DFT-HSE06 run on KNaS2O7 in P1 finished: calculated smallest direct band-gap energy E_g,dir = 7.28 eV
DFT-r2SCAN run on double perovskite Ba2BiO6Y in Fm-3m, #225 finished: net spin moment = 0.0 Bohr magnetons per atom
PET-OMat, quasi-harmonic to first order, on a structure that the potential relaxed and DFT didn't run on ScFeGe in P-62m finished: axial thermal expansivity (1/c)(dc/dT) at 300 K from an ML potential = 10.4 ppm/°C
r²SCAN+rVV10 run on NbSeBr in Imm2 finished: V/N = 24 Å³/atom
DFT-r2SCAN run on NbRe2 in I4/mmm, #139 finished: net spin moment = 0.0 Bohr magnetons per atom
DFT-r2SCAN run on Ti2Rh in I4/mmm finished: calculated bandgap energy = 0.0 eV [measured: Ti2Rh (phase not stated): band gap 0 eV (a metal, no gap)]
G0W0@r²SCAN run on PbSb2O6-type manganese(II) antimonate, start: r²SCAN finished: G0W0 quasiparticle band gap (r2SCAN starting point) = 3.26 eV, spin-conserving E_g^dir (G0W0/r²SCAN) = 3.26 eV, CBM spin splitting (G0W0, r²SCAN starting point) = 0.00 eV, valence band edge spin splitting (G0W0 on r2SCAN) = 0.00 eV [measured: MnSb2O6 (P321): band gap 1.78 eV (nanostructure, photoacoustic spectroscopy)]
r²SCAN+rVV10 run on MgZnS2 in Pna21 finished: net spin moment = 0.0 Bohr magnetons per atom
r²SCANh run on ZnBe2O3 in Cmcm finished: calculated bandgap energy = 5.0 eV
DFT-r2SCAN run on SnTi3 in Pm-3n, #223, treated as non-magnetic finished: E_form = -0.3 eV/atom
DFT-r2SCAN run on strontianite (strontium carbonate) in Pnma, #62 finished: r2SCAN electronic dielectric constant = 2.64
DD-r²SCANH with spin-orbit coupling run on LuOCl (lutetium oxide chloride) in Pmmn, #59 finished: calculated bandgap energy = 8.3 eV